First-principles data

compound  space group  case  theory  remark  result  experimental value
Cs2SnCl4I2  I4/mmm  -  LAK  -  volume 36.1 Å³ per atom  -
Zr2AgCu  P4mm  -  LDA  -  volume 17.7 Å³ per atom  -
ZnAl2S4  P-42m  -  DD-RSH-CAM  -  theoretical band gap 4.73 eV  ZnAl2S4 (Fd-3m): band gap 3.5 eV (single crystal, 300 K, optical absorption edge)
Fr2CdH4  I4/mmm  on the lattice of Fr2MgH4  r²SCAN  without LO-TO splitting  top optical phonon 1058 cm⁻¹  -
Sr9Te2Se  C2/m  on the lattice of Ba9Te2Se  MACE-MPA-0 (machine-learned potential)  without LO-TO splitting  top optical phonon 93 cm⁻¹  -
NiZnGa  P42/mmc  -  SevenNet-0 (machine-learned potential)  -  bulk modulus 111 GPa  -
GaBiSbInO6  R3  at 2 GPa  PET-OMat-S (machine-learned potential)  -  volume 13.7 Å³ per atom  -
Y3ScO6  R-3  -1% uniaxial strain along [11-20]  PBEsol  -  volume 13.8 Å³ per atom  -
PdCu4Bi  F-43m  on the lattice of PdCu4Sb  HSE06  without LO-TO splitting  top optical phonon 311 cm⁻¹  -
HgSc4As4Se  R3m  -  HSE06  -  lowest optical phonon at the zone centre (negative if imaginary) 16.02 cm⁻¹  -
LiNbOsSi  F-43m  -  r²SCAN  -  hole mass (harmonic mean over directions) 0.472 m_e  -
Cs2NaInBr6  Fm-3m  -  PBEsol  without LO-TO splitting  top optical phonon 182 cm⁻¹  -
SnSi3  P-3m1  +1.5% uniaxial strain along [0001]  PET-OMAD-S (machine-learned potential)  -  energy relative to the unstrained cell 2.265 meV/atom; uniaxial stress, positive in tension 1.990 GPa  -
Mg2Si2AsP3  C2  -  PET-OMAD-S (machine-learned potential)  -  transverse speed of sound in a polycrystal 3.196 km/s; elastic Debye temperature 384.7 K  -
Al2Pd3Zn  P4/mmm  -  r²SCAN  -  energy of formation -0.81 eV per atom  -
Mg2Cd2SSe2Te  Amm2  -  PBEsol+D3  -  hole mass (harmonic mean over directions) 0.343 m_e  -